crystal  space group  system  method  remark  result  experimental value
argutite (GeO₂)  -  uniaxial ε_[001] = +2%, ε⊥ = 0  GW (G0W0@PBE)  -  computed smallest direct gap 2.842 eV  unstrained GeO2 (rutile, P42/mnm): band gap 4.6 eV (single crystal, spectroscopic ellipsometry)
K₂CdF₂Cl₂  P4/mmm  -  r2SCAN+D3(BJ)  -  lattice constant a 4.450 Å; lattice constant c 8.871 Å; density 2.832 g/cm³; mean distance to the nearest neighbour 2.526 Å  -
Ta₅TiN₃  Cm  -  RPBE  doubtful: it includes the strain energy of another functional's geometry  formation energy -0.90 eV per atom  -
Ba₂ZrTiO₆  P4/mmm  under uniaxial strain of +2% in the [110] direction  DFT-PBEsol  -  mean transverse strain -0.447 %  -
PdNi3In2  P-6m2  -1% biaxial strain in the (0001) plane  DFT-PBEsol  -  volume 15.6 Å³ per atom  -
rutile-type CaBr2  P42/mnm  -  HSE06@PBE  -  computed smallest direct gap 5.688 eV  -
FeCoB2  I-4m2  -  DFT-PBE  -  net magnetic moment 0.41 μB per atom  -
B1 LiCl  -  -  DFT-PBEsol  -  computed smallest direct gap 6.291 eV  band gap 9.4 eV (rock salt, mostly low-temperature values)
CdIn₂Se₄  I-42m  -  B3LYP  -  computed smallest direct gap 1.815 eV  CdIn2Se4 (α, P-42m): smallest direct gap 1.65 eV (thermoreflectance)
RuCoNi₂Si₈  P2/m  -  DFT (r2SCAN)  -  density of states within about 0.4 eV of the Fermi level 0.220 states/eV per atom  -
LaBiSc2O6  P4/mmm  -  DFT (r2SCAN)  -  volume 13.3 Å³ per atom  -
NaAg₂SbTe₄  I-42m  -  DFT-PBE  -  volume 36.6 Å³ per atom  -